DFT results

Calculations on TiZr₂C (space group P6₃/mmc) with SevenNet-0 (machine-learned potential) (remark: without LO-TO splitting) yield a top zone-centre optical mode of 536 1/cm.

With PBEsol, we obtain for V2N (space group I41/amd) (+3.38% shear strain between [110] and [001]) an electronic density of states near the Fermi level (within about 0.2 eV) of 0.873 states/eV per atom, a strain energy of 3.696 meV atom⁻¹ and a shear component of the stress tensor of 3.360 GPa.

With PBE, we obtain for cubic HfPbO₃ a D_calc of 10.06 g/cc, an average nearest-neighbor distance ⟨dNN⟩ of 2.248 Å, an a of 4.153 Å and a mean Hf-site bond distance (CN = 6) of 2.076 Å.

In experiments on unstrained MgO (Fm-3m), the electronic permittivity is 3.01 and the refractive index is 1.74 (mean index). With PBE+D3, we obtain for wurtzite MgO (space group P63mc) (+4.5% shear strain between [11-20] and [1-100]) an average high-frequency dielectric constant of 3.013 and a directionally averaged long-wavelength refractive index of 1.736.

Calculations on Ge₂CO₂ (space group I4̄m2) (ε_biax = -0.5% in the (001) plane) with PBE+D3(BJ) yield a strain perpendicular to the (001) plane of 0.750 %.

Calculations on ZrTiO4 (space group P21) with PW91 (remark: doubtful) yield a me* of 3.71 m₀.

Calculations on Mg₄SeTe₃ (space group P4̄m2) with PBEsol yield a low-frequency dielectric constant of 7.9.

With PBE+D3(BJ), we obtain for WMo₃Se₈ (space group Pmm2) a volume of 19.7 Å³ per atom.

Calculations on TlInS2-III (space group P63/mmc) with PBEsol yield an enthalpy of formation of -0.55 eV atom⁻¹.

Calculations on Cd₂Fe₆CN (space group P4/mmm) with PBE yield an enthalpy of formation of 0.07 eV atom⁻¹.

Calculations on SnGe (space group Fmmm) (+1.5% shear strain between [010] and [100]) with PBE yield an electronic density of states near the Fermi level (within about 0.2 eV) of 0.404 states/eV per atom, a strain energy of 0.571 meV atom⁻¹ and a shear component of the stress tensor of 0.447 GPa.

With MS2, we obtain for MoSeTe (space group P6̄m2) (remark: doubtful: it includes the strain energy of another functional's geometry) an enthalpy of formation of -0.48 eV atom⁻¹.

Calculations on cubic AlP with WC yield a volume of 20.8 Å³ per atom.

Calculations on Al₃AsBi₂ (space group P3m1) with LDA yield a Voigt–Reuss–Hill shear modulus of 29.42 GPa, an isotropic Young's modulus in the Voigt–Reuss–Hill (VRH) scheme of 74.54 GPa, a c11 of 96.49 GPa, a c12 of 35.19 GPa, a c13 of 27.27 GPa and a c33 of 107.3 GPa.

Calculations on ZnBeSe₂ (space group P3m1) with MACE-MPA-0 (machine-learned potential) yield an enthalpy of formation of -0.72 eV atom⁻¹.

With PET-OMat-S (machine-learned potential), we obtain for TlCo₃N (space group Pm3̄m) a lowest q = 0 optical phonon frequency ν_opt (minus sign if imaginary) of 132.1 1/cm.

With MACE-MPA-0 (machine-learned potential), we obtain for ScNaTe₂ (space group I4/mcm) an enthalpy of formation of -1.03 eV atom⁻¹.

Calculations on SnPbSSe (space group P2/m) with HSE03 yield a calculated band-gap energy of 0.00 eV.

When ZrN (Fm-3m) is measured, the volume is 11.99 Å³/atom (diffraction). Calculations on rock-salt ZrN (space group Fm3̄m) with PBE yield a volume of 12.1 Å³ per atom.

With LDA, we obtain for Al₂NP (space group R3m) an enthalpy of formation of -0.85 eV atom⁻¹.

Calculations on Cu₃Cd₃P₄ (space group P4̄2m) with PET-OMat-S (machine-learned potential) yield an enthalpy of formation of 0.17 eV atom⁻¹.

With WC, we obtain for NbFePb₂O₆ (space group P4/mmm) (ε_biax = +1% in the (100) plane) a magnetic moment per atom of 0.42 μ_B/atom.

With PET-MAD-S 1.6 (machine-learned potential), we obtain for PbSe (space group F4̄3m) (remark: doubtful: it includes the strain energy of another functional's geometry) a relative energy vs. the Pm3̄m polymorph of -16.37 meV atom⁻¹.

Calculations on fcc Mg with LDA (remark: doubtful) yield an average Fermi velocity of 11.58 10⁵ m/s.

With r²SCAN, we obtain for Si₂CO₆ (space group C222) an enthalpy of formation of -2.27 eV atom⁻¹.

Calculations on Ga7BN8 (space group Pm) with GFN1-xTB (tight binding) yield a volume of 11.8 Å³ per atom.

Calculations on cubic GaSb (ε_biax = +1% in the (001) plane) with r²SCAN yield a volume of 29.0 Å³ per atom.

Calculations on ZnMg₃O₄ (space group R3̄m) (ε_biax = -2.25% in the (101̄0) plane) with PET-OMat-S+D3(BJ) (machine-learned potential) yield a volume of 9.2 Å³ per atom.

With SevenNet-0 (machine-learned potential), we obtain for BiTiSr₂O₆ (space group P4/mmm) an enthalpy of formation of -2.39 eV atom⁻¹.

Calculations on Co₆RuW (space group P6̄m2) with MACE-MPA-0 (machine-learned potential) yield a Voigt–Reuss–Hill shear modulus of 125.7 GPa, an isotropic Young's modulus in the Voigt–Reuss–Hill (VRH) scheme of 321.4 GPa, a c11 of 417.9 GPa, a c12 of 160.3 GPa, a c13 of 138.1 GPa and a c33 of 469.6 GPa.

Calculations on KSrZrNbO6 (space group P4/nmm) (+0.75% biaxial strain in the (001) plane) with PET-MAD-S 1.6 (machine-learned potential) yield a volume of 13.7 Å³ per atom.

Experiment gives Ga2CdS4 (I-4) an electron mass of 0.19 m_e (single crystal, in the basal plane, 10 K, analysis of measured exciton spectra). With optB88-vdW, we obtain for Ga₂CdS₄ (space group Fd3̄m) a me* of 0.09 m₀.